Nb6Mo5Ni [Immm] was studied in SevenNet-0 (machine-learned potential), where its average volume per atom equals 16.7 A^3/atom. Within vdW-DF-cx, Ca3N3Nb [Cmcm, orthorhombic] is found to have an average volume per atom of 16.8 A^3/atom. AuCsSe2Zn [Cmme, orthorhombic] was studied in PBEsol, where its average volume per atom equals 28.0 A^3/atom. TaB [Fm-3m] was studied in r²SCAN, where its average volume per atom equals 12.0 A^3/atom. Experiment gives TaB (Cmcm) a volume of 11.21 Å³/atom (diffraction). Within r2SCAN+D3(BJ), C14H24Ge2 [C2/m] (at 1 GPa) is found to have an average volume per atom of 9.0 A^3/atom. orthorhombic tridymite (O2Si) [C2221, orthorhombic] was studied in PBEsol, where its average volume per atom equals 15.3 A^3/atom. As measured, it has a volume of 15.08 Å³/atom (diffraction). Within HSE06, GeInSb [R3m, rhombohedral] is found to have an average volume per atom of 28.3 A^3/atom. Within PBEsol, PtMn [P4/mmm] (remark: doubtful: the run may have ended in a false, metastable or unconverged electronic or spin state) is found to have an average volume per atom of 13.9 A^3/atom. Measurements on PtMn (P4/mmm) find a volume of 14.66 Å³/atom (diffraction). Within PBEsol, Cd5Sc4Ta [P4/mmm, tetragonal] is found to have an average volume per atom of 20.4 A^3/atom. CsSe2Sm [R-3m, rhombohedral] was studied in HSE06, where its average volume per atom equals 35.0 A^3/atom. Within SevenNet-0 (machine-learned potential), Cr3S4 [R-3, rhombohedral] is found to have an average volume per atom of 17.8 A^3/atom. In the lab, Cr3S4 (C2/m) shows a volume of 15.71 Å³/atom (diffraction). Pb3SSe3Zn [Amm2, orthorhombic] (at 2 gigapascals) was studied in PBEsol, where its average volume per atom equals 25.5 A^3/atom. Within r²SCAN, Fr2LiNaS2 [P-4m2, tetragonal] is found to have an average volume per atom of 29.5 A^3/atom. Ge7Si4C3 [R3m] was studied in r²SCAN, where its average volume per atom equals 17.2 A^3/atom. Within BEEF-vdW, Al4CuNi5 [P4/mmm, tetragonal] is found to have an average volume per atom of 12.1 A^3/atom. C10H8Br2Cl2Sb2Pt [P-1, triclinic] was studied in rVV10, where its average volume per atom equals 14.8 A^3/atom.